## ordered SnS0.25Se0.75 (No. 123), at the lattice parameters of Pb4SSe3
PBEsol results
mean distance to the nearest neighbour: 2.989 Å
mean distance from the Sn site to its 6 nearest neighbours: 3.023 Å

## Al2InGaO6 (P-6m2)
PBEsol results
electron effective mass: 0.26 electron masses

## Lu2Si2O7 (P21/m)
r2SCAN+D3(BJ) results
volume: 12.2 Å³ per atom
experimental value: Lu2Si2O7 (C2/m): volume 12.51 Å³/atom (293 K, diffraction)

## ordered RbSn0.5Ge0.5I3 (No. 123)
PET-OMAD-S+D3(BJ) (machine-learned potential) results
volume: 40.2 Å³ per atom

## intermetallic LaMnGa2 (No. 123)
PBE results
magnetic moment: 0.77 μB per atom

## Sr2RuSnO6 (I4/m), -0.8% uniaxial strain along [001]
SevenNet-0 (machine-learned potential) results
energy relative to the unstrained cell: 0.462 meV/atom
uniaxial stress, positive in tension: -1.407 GPa

## C1 N2 Nb2 Ta1 (No. 187)
r²SCAN results
volume: 11.1 Å³ per atom

## ZrTi2MoN4 (R3m), +3.38% shear strain between [0001] and [1-100]
PW91 results
density of states within about 0.2 eV of the Fermi level: 0.465 states/eV per atom

## ordered Ge0.5Si0.5O2 (No. 65), uniaxial strain ∥ [010]: +3%, transverse dimensions constant
PBEsol results
lowest optical phonon at the zone centre (negative if imaginary): 184.0 cm⁻¹
mean electronic relative permittivity: 3.975

## C (Fd-3m), -3% uniaxial strain along [001]
HSE06@PBE results
computed band gap: 4.38 eV
experimental value: unstrained C (diamond, Fd-3m): band gap 5.3 eV (0 K)

## lanthanum tantalum oxide (LaTaO4) (No. 115), at the lattice parameters of YTaO4
SCAN results
computed band gap: 1.88 eV

## CsGeI2Br (Pmmm), +1% uniaxial strain along [100]
PET-MAD-S 1.6 (machine-learned potential) results
volume: 39.5 Å³ per atom

## Ti3Pt3Ge2Si (I-4m2), +4.5% biaxial strain in the (001) plane, other dimensions held
PBE results
mean distance to the nearest neighbour: 2.648 Å
shortest distance from Ti to its first shell of neighbours: 2.625 Å
longest distance from Ti to its first shell of neighbours: 2.674 Å

## ordered CsPbCl1.5I0.5Br (No. 25)
PBEsol0 results
computed band gap: 2.97 eV

## clausthalite (PbSe)
LDA results
longitudinal speed of sound in a polycrystal: 3.427 km/s
transverse speed of sound in a polycrystal: 1.928 km/s
elastic Debye temperature: 211.8 K
experimental value: longitudinal speed of sound 3220 m/s (NaCl type), transverse speed of sound 1750 m/s (300 K, ultrasonic pulse-echo), Debye temperature 138 K (200 K, calorimetric)

## ordered Sr0.5Ba0.5RuO3 (No. 225), at 2 GPa
AM05 results
remark: doubtful
volume: 12.2 Å³ per atom

## ordered Sn0.4Ge0.6Te (No. 12)
vdW-DF results
computed smallest direct gap: 0.542 eV

## GaP (I-4m2)
PBEsol results
remark: doubtful: it includes the strain energy of another functional's geometry
energy relative to the zinc blende structure: 400.7 meV/atom

## tantalum niobium oxide (TaNbO5) (No. 11), uniaxial strain ε = +2.4% along [010]
PBE results
energy relative to the unstrained cell: 14.30 meV/atom
uniaxial stress, positive in tension: 13.85 GPa

## omeiite (OsAs2)
PBE results
lattice constant a: 5.477 Å
lattice constant b: 6.255 Å
lattice constant c: 3.051 Å
density: 10.80 g/cm³
mean distance to the nearest neighbour: 2.468 Å
experimental value: a = 5.406, b = 6.175, c = 2.994 Å (298 K, diffraction, on the paper's own axes), density 11.2 g/cm³ (omeiite, 298 K, calculated from cell of natural mineral, about 14% Ru on Os site, X-ray cell)

## zinc-blende ZnS (F-43m), +0.75% biaxial strain in the (110) plane
PBEsol results
energy relative to the unstrained cell: 0.851 meV/atom
mean in-plane stress, positive in tension: 1.092 GPa

## ordered Hg0.5Zn0.5S (No. 8), +1.6% biaxial strain parallel to (001), zero out-of-plane strain
r²SCAN results
mean distance to the nearest neighbour: 2.413 Å
shortest distance from Hg to its first shell of neighbours: 2.565 Å
longest distance from Hg to its first shell of neighbours: 2.606 Å

## GaAlO3 (Pmn21), +0.5% biaxial strain in the (001) plane
MACE-MPA-0 (machine-learned potential) results
volume: 15.0 Å³ per atom

## MgZnO2 (P3m1), -1% biaxial strain in the (10-10) plane
PBEsol results
volume: 9.4 Å³ per atom

## ordered Mg0.4Zn0.6O (No. 44), uniaxial strain ε = -2% along [100]
MACE-MPA-0 (machine-learned potential) results
energy relative to the unstrained cell: 2.015 meV/atom
uniaxial stress, positive in tension: -2.641 GPa

## ordered CdS0.5Se0.5 (No. 8), +4.5% shear deformation between [100] and [010]
LDA results
computed smallest direct gap: 0.528 eV

## ordered In0.5Ga0.5N (No. 156)
PBE results
lowest optical phonon at the zone centre (negative if imaginary): 105.2 cm⁻¹

## ordered AlAs0.25Sb0.75 (No. 8), +1.5% equibiaxial strain in (010)
PET-OMat-S (machine-learned potential) results
energy relative to the unstrained cell: 4.159 meV/atom
mean in-plane stress, positive in tension: 1.572 GPa

## Ge1 P2 Te4 (No. 119), at 3 GPa
MACE-MPA-0 (machine-learned potential) results
volume: 24.9 Å³ per atom

## intermetallic CoSn (No. 221)
r²SCAN results
volume: 15.4 Å³ per atom

## aluminum bismuth oxide (AlBiO4) (No. 82)
MACE-MPA-0 (machine-learned potential) results
energy relative to the P3221 structure: 23.64 meV/atom

## Ge1 Li2 O3 (No. 36)
PBE+D3(BJ) results
volume: 10.6 Å³ per atom
experimental value: volume 10.66 Å³/atom (diffraction)